Simulation summary

TiSn3S7Se in Cm, 2D sheet, 2 ML | DFT-LDA (remark: doubtful) | electron affinity χ 6.25 eV
greenockite (CdS), (10-10) facet, d_slab = 3.6 Å | GGA-PBE | electron affinity χ 3.68 eV [experiment: CdS (P63mc): electron affinity 4.5 eV (n-type)]
(11-20) Ga2PAs surface in P3m1, d_slab = 7.8 Å | HSE06@PBE | electron affinity χ 3.54 eV
(010) YScInN3 surface in Imm2, d_slab = 7.1 Å | PW91 | electron affinity χ 2.57 eV
(10-10) LuF3 surface in P-3m1, d_slab = 10.1 Å | revPBE | electron affinity χ 1.62 eV
InSe in R3m, sheet, 3 layers | HSE06 hybrid DFT | electron affinity χ 4.35 eV [experiment: InSe (layered, R3m): electron affinity 4.45 eV (few layers)]
(11-20) NaHFCl surface in R3m, d_slab = 10.2 Å | PW91 | electron affinity χ 2.22 eV
(0001) α-Al2O3 surface, d_slab = 6.6 Å | GGA-PBE | electron affinity χ 1.98 eV [experiment: Al2O3 (amorphous): electron affinity 3 eV]
ScSbSeTe2 in R3m, 2D sheet, thickness 1 layer | PBE+D3(BJ) (remark: doubtful) | electron affinity χ 4.84 eV
HfTiO4 in P2/c, (001) surface, 5.1 Å film | r2SCAN meta-GGA | electron affinity χ 3.00 eV
(001) LiF surface, d_slab = 4.0 Å | HSE06@PBE | electron affinity χ 0.77 eV [experiment: LiF (Fm-3m): electron affinity 1 eV (nanostructure, 15 nm nanocrystalline film on Si(001), not epitaxial, (e)]
(110) CdTe surface, d_slab = 11.7 Å | PBE+D3(BJ) | electron affinity χ 4.01 eV [experiment: CdTe (zinc blende, F-43m): electron affinity 4.28 eV (300 K)]
InP, (110) film, about 8 Å thick, with Sb for the outermost P | PW91 | electron affinity χ 3.71 eV
(11-20) CuPt-ordered In2AsSb surface in R3m, d_slab = 6.7 Å | GGA-PBEsol | electron affinity χ 4.54 eV
(001) rutile MgF2 surface, d_slab = 10.8 Å | PBE0@PBE | electron affinity χ 1.20 eV
(001) MgHf2O5 surface in Cmcm, d_slab = 15.7 Å | GGA-PBEsol | electron affinity χ 1.88 eV
(11-20) AsP surface in R3m, d_slab = 12.7 Å | revTPSS | electron affinity χ 4.68 eV
In5GaSe6, sheet | PBE0@PBE (remark: doubtful) | electron affinity χ 3.72 eV
(0001) GaAlO3 surface in R-3, d_slab = 13.3 Å | GGA-PBEsol | electron affinity χ 2.90 eV
CdZnTe2 in R3m, (11-20) surface, 6.6 Å film | DFT-LDA | electron affinity χ 3.84 eV
HfZrS3Te in Cm, 2D sheet, 2 ML | r2SCAN meta-GGA (remark: doubtful) | electron affinity χ 5.09 eV
(10-10) ZnO surface, d_slab = 5.6 Å | PW91 | electron affinity χ 4.53 eV [experiment: electron affinity 4.6 eV (single crystal, (10-10) face, sputtered and annealed, extrapolated to time zero after annealing, ARUPS)]
TiNI, 2D sheet | GGA-PBEsol | electron affinity χ 5.28 eV
(110) 3C-AlN surface, d_slab = 7.8 Å | DFT-LDA | electron affinity χ 3.16 eV [experiment: AlN (P63mc): electron affinity 1.9 eV]